{"compound": "Pb3CdSe4", "space_group": "C2/m", "system": "+3% biaxial strain in the (100) plane", "method": "PET-MAD-S 1.6 (machine-learned potential)", "volume [Å³ per atom]": 29}
{"compound": "NaYAsBr", "space_group": "R3m", "method": "PET-OMAD-S (machine-learned potential)", "volume [Å³ per atom]": 26}
{"compound": "ordered Sr₀.₅Ca₀.₅O", "space_group": "R3̄m", "system": "-2.4% uniaxial strain along [0001]", "method": "r2SCAN", "volume [Å³ per atom]": 15}
{"compound": "La₅Si₃", "space_group": "I4/mcm", "observed": "volume = 28.05 Å³/atom (diffraction)", "method": "r2SCAN+D3(BJ)", "volume [Å³ per atom]": 27}
{"compound": "Sr2CaHf2O7", "space_group": "I4mm", "system": "at 1.5 GPa", "method": "PET-MAD-S 1.6 (machine-learned potential)", "volume [Å³ per atom]": 14}
{"compound": "cubic perovskite barium titanate", "system": "-1.6% uniaxial strain along [110]", "observed": "unstrained BaTiO3 (Pm-3m): volume = 13.14 Å³/atom (298 K, diffraction)", "method": "SevenNet-l3i5 (machine-learned potential)", "volume [Å³ per atom]": 13}
{"compound": "ice XI (water)", "observed": "volume = 10.72 Å³/atom (diffraction)", "method": "PBE+D3(BJ)", "volume [Å³ per atom]": 10}
{"compound": "wurtzite Si₀.₅Ge₀.₅", "space_group": "P6₃mc", "method": "revTPSS", "volume [Å³ per atom]": 22}
{"compound": "ordered CdSe₀.₂Te₀.₈", "space_group": "R3m", "method": "PET-OMat-S (machine-learned potential)", "volume [Å³ per atom]": 35}
{"compound": "cubic BaZrO3", "space_group": "Pm-3m", "observed": "volume = 14.73 Å³/atom (diffraction)", "method": "r2SCAN", "volume [Å³ per atom]": 15}
{"compound": "Na2Zn3Te4", "space_group": "P-43m", "system": "-0.5% biaxial strain in the (111) plane", "method": "LDA", "volume [Å³ per atom]": 28}
{"compound": "PtCoSi", "space_group": "F-43m", "method": "SevenNet-0 (machine-learned potential)", "volume [Å³ per atom]": 14}
{"compound": "SnSi₁₁", "space_group": "C222", "system": "+0.75% biaxial strain in the (001) plane", "method": "GFN1-xTB (tight binding)", "volume [Å³ per atom]": 17}
{"compound": "MgCdHf₂O₆", "space_group": "Pmn2₁", "method": "PBEsol", "volume [Å³ per atom]": 12}
{"compound": "Na₂OsO₄", "space_group": "P6̄2m", "system": "-2.4% biaxial strain in the (0001) plane", "method": "PBE", "volume [Å³ per atom]": 12}
{"compound": "orthorhombic germanium monosulfide", "observed": "volume = 20.54 Å³/atom (diffraction)", "method": "rev-vdW-DF2", "volume [Å³ per atom]": 21}
{"compound": "Ta₂V₃CN₄", "space_group": "P3m1", "system": "-2.4% biaxial strain in the (10-10) plane", "method": "PBE", "volume [Å³ per atom]": 9}
{"compound": "hexagonal BaVSe₃", "system": "-1% biaxial strain in the (0001) plane", "observed": "unstrained BaVSe3 (P63/mmc): volume = 24.87 Å³/atom (diffraction)", "method": "PET-OMat-S (machine-learned potential)", "volume [Å³ per atom]": 25}
{"compound": "CsAuBr₂Cl", "space_group": "Cm", "system": "at 1.5 GPa", "method": "PBE", "volume [Å³ per atom]": 33}
{"compound": "CdIn₂GeO₆", "space_group": "R3", "method": "SevenNet-l3i5 (machine-learned potential)", "volume [Å³ per atom]": 13}
{"compound": "SnSi₅Ge₆", "space_group": "Pmm2", "system": "+0.75% uniaxial strain along [010]", "method": "LDA", "volume [Å³ per atom]": 22}
{"compound": "HgZnAsBr", "space_group": "R3m", "method": "PBEsol", "volume [Å³ per atom]": 29}
{"compound": "Sr2ZrN2F2", "space_group": "I4/mmm", "system": "at 10 GPa", "method": "PBEsol", "volume [Å³ per atom]": 15}
{"compound": "ordered GaP₀.₄As₀.₆", "space_group": "Imm2", "method": "r2SCAN", "volume [Å³ per atom]": 22}